{"formula": "zinc-blende BP", "sg": "F-43m", "xc": "BLYP", "cell volume per atom [Å³ per atom]": 12.1, "measured": "volume 11.77 Å³/atom (diffraction)"}
{"formula": "Ge4HfTa4Ti2Zr", "sg": "Amm2, #38", "case": "at 16 GPa", "xc": "r2SCAN meta-GGA", "cell volume per atom [Å³ per atom]": 16.3}
{"formula": "ilmenite-type ZnGeO3", "sg": "R-3", "case": "+1.5% biaxial strain in the (11-20) plane", "xc": "GGA-PBEsol", "cell volume per atom [Å³ per atom]": 10.1}
{"formula": "Fr2Au6Se3S", "sg": "Cm", "xc": "PET-MAD-S 1.6+D3(BJ) (machine-learned potential)", "remark": "doubtful: it relaxed to a cell whose proportions differ from the given one's by over 8%", "cell volume per atom [Å³ per atom]": 29.8}